Simulation summary

| Formula | Symmetry | System | experimental value | Functional | Remark | Result |
|---|---|---|---|---|---|---|
| CrFe2Ni5 | #139 | - | - | r²SCAN | doubtful: it relaxed to a cell whose proportions differ from the given one's by over 8% | enthalpy of formation 0.03 eV/atom |
| CuAu-I-type PtMn | - | +1.5% uniaxial strain along [100] | unstrained PtMn (P4/mmm): band gap = 0 eV (metallic, no gap) | PBEsol+DMFT | - | theoretical band gap Eg 0.00 eV |
| NaTiHfTe4 | Cm | on the lattice of NaCrHfTe4 | - | r²SCAN | - | magnetization M 0.14 μ_B/atom |
| ordered Hf0.25Zr0.25Ti0.5NbGe | #38 | +2% uniaxial strain along [100] | - | r²SCAN | - | mean atomic volume 18.0 Å³ per atom |